Calculated properties

| compound | symmetry | case | functional | result | measured |
|---|---|---|---|---|---|
| LiCaP | P-62m | +2% biaxial strain in the (0001) plane | PET-OMAD-S+D3(BJ) (machine-learned potential) | volume 18.3 Å³/atom | - |
| ordered W0.5Mo0.5Al5 | #149 | - | EAM (force field) | volume 17.0 Å³/atom | - |
| TiSiO4 | #65 | under biaxial strain of -2.25% in the (010) plane, other dimensions fixed | DFT-PBEsol | lowest optical phonon at the zone centre (negative if imaginary) 119.6 cm⁻¹ | - |
| 1T-HfS2 | #164 | - | GW (G0W0 from LDA) | calculated band gap 1.80 eV | band gap = 2.06 eV (an indirect gap, at 20 K, by optical transmittance and thermoreflectance, on a single crystal) |